{"compound": "Co3Zn", "space_group": "P4/mmm", "system": "(110) surface, 3.6 Å film", "method": "SOGGA", "theoretical energy band gap [eV]": 0.00}
{"compound": "WSSe", "space_group": "Pnnm", "method": "HSE06+D3", "theoretical energy band gap [eV]": 1.57, "expt.": "WSSe (P3m1): optical gap 1.9 eV (film, 1 layer, 0 K, photoluminescence)"}
{"compound": "RbLiRuF₆(112̄0) slab", "space_group": "P312, no. 149", "system": "film thickness 10.6 Å", "method": "HSEsol", "remark": "doubtful", "theoretical energy band gap [eV]": 1.79}
{"compound": "TaFeGe(112̄0) slab", "space_group": "P6₃mc, no. 186", "system": "film thickness 4.1 Å", "method": "hybrid DFT (HSE06)", "theoretical energy band gap [eV]": 0.00}
{"compound": "TaMoN₂", "space_group": "P2, no. 3", "method": "OFR2", "theoretical energy band gap [eV]": 0.00}
{"compound": "CoNiCu(1 0 0) slab", "space_group": "P4/nmm, no. 129", "system": "film thickness 3.7 Å", "method": "rev-vdW-DF2", "theoretical energy band gap [eV]": 0.00}
{"compound": "MoGeSi", "space_group": "P4/mmm", "system": "(110) surface, 6.9 Å film", "method": "hybrid DFT (HSE06)", "theoretical energy band gap [eV]": 0.00}
{"compound": "Ba₂PdPH(0 1 0) slab", "space_group": "P2₁/m, no. 11", "system": "film thickness 8.8 Å", "method": "hybrid DFT (HSE06)", "theoretical energy band gap [eV]": 1.58}
{"compound": "LaCuNiGe₂(1 0 0) slab", "space_group": "I4̄m2, no. 119", "system": "film thickness 6.3 Å", "method": "WC", "theoretical energy band gap [eV]": 0.00}
{"compound": "MnPd", "space_group": "P4/mmm", "method": "BEEF-vdW", "remark": "not the ground state", "theoretical energy band gap [eV]": 0.00}
{"compound": "MnPt₄Co₅", "space_group": "P4/m, no. 83", "method": "DFT (r2SCAN)", "theoretical energy band gap [eV]": 0.00}
{"compound": "BaNiSn(1 1 0) slab", "space_group": "P2₁3, no. 198", "system": "film thickness 9.7 Å", "method": "hybrid DFT (HSE06)", "theoretical energy band gap [eV]": 0.00}
{"compound": "Ca₂Ni(0 1 0) slab", "space_group": "Pnma, no. 62", "system": "film thickness 3.9 Å", "method": "DFT (r2SCAN)", "theoretical energy band gap [eV]": 0.00}
{"compound": "rutile SnO2", "space_group": "P42/mnm", "method": "GW (G0W0@r2SCAN)", "theoretical energy band gap [eV]": 3.11, "expt.": "band gap 3.6 eV (n-type)"}
{"compound": "Mn₂GaGe", "space_group": "I4mm, no. 107", "method": "PBEsol+DMFT", "theoretical energy band gap [eV]": 0.00}
{"compound": "Na2HfI6", "space_group": "R-3", "system": "sheet, 3 layers", "method": "mBEEF", "theoretical energy band gap [eV]": 2.77}
{"compound": "Hf₂VTe₆", "space_group": "C2/m, no. 12", "method": "HSE06+D3(BJ)", "theoretical energy band gap [eV]": 0.00}
{"compound": "Bi4AlGa3O12", "space_group": "P2", "method": "DSH", "remark": "doubtful: the k-points may have missed a band edge, or a crossing of bands", "theoretical energy band gap [eV]": 3.89}
{"compound": "Ta₂BSe₂", "space_group": "R3̄m, no. 166", "system": "free-standing 2D crystal, layer count 3", "method": "TASK", "theoretical energy band gap [eV]": 0.00}
{"compound": "Ag₂AlGaTe₄", "space_group": "P2₁, no. 4", "method": "DFT (r2SCAN)", "theoretical energy band gap [eV]": 1.07}
{"compound": "Cu₂HfS₃", "space_group": "P2₁/m, no. 11", "method": "B1WC", "theoretical energy band gap [eV]": 1.45}
{"compound": "MoAl₂(0 0 1) slab", "space_group": "Cmcm, no. 63", "system": "film thickness 9.2 Å", "method": "DFT (PBEsol)", "theoretical energy band gap [eV]": 0.00, "expt.": "bulk MoAl2 (phase not stated): band gap 0 eV (metallic, no gap)"}
{"compound": "HgZn₃Te₄", "space_group": "Pmm2, no. 25", "method": "hybrid DFT (HSE06)", "theoretical energy band gap [eV]": 1.43}
{"compound": "copper(II) metavanadate", "space_group": "P1̄, no. 2", "method": "hybrid DFT (HSE06)", "theoretical energy band gap [eV]": 3.30}